| crystal | space group | case | theory | volume per atom [A^3/atom] | lab value |
|---|---|---|---|---|---|
| tetragonal scandium aluminum nitride ScAl₂N₃ | I4̄m2 | -0.5% [110] uniaxial strain | PBEsol | 11.7 | - |
| tetragonal Ga₂AlPAs₂ | I4̄m2 | - | PET-OMat-S (machine-learned potential) | 22.7 | - |
| CsCl-type ScCd | - | - | AM05 | 21.1 | - |
| zincblende indium phosphide | F4̄3m | - | r2SCAN | 25.7 | volume 25.03 Å³/atom (diffraction) |